Calculated properties

[HSE06] tungsten (Cccm): volume = 16.3 Å³/atom; vs measured: W (Im-3m): volume 15.85 Å³/atom (diffraction)
[r2SCAN-L] VAuAl (P63/mmc) (remark: not the ground state): density of states within about 0.2 eV of the Fermi level = 0.581 states/eV per atom, spin polarisation near the Fermi level = 39.56 %, largest spin moment on one atom = 2.188 μB
[PBEsol] YPtAuAg (I-4m2), -0.5% axial strain in the [001] direction (remark: without LO-TO splitting): top optical phonon = 193 cm-1
[HSE06] platinum digermanide (Pnnm), (001) plane strained biaxially by +2%: volume = 17.9 Å³/atom; vs measured: unstrained PtGe2 (Pnnm): volume 17.39 Å³/atom (diffraction)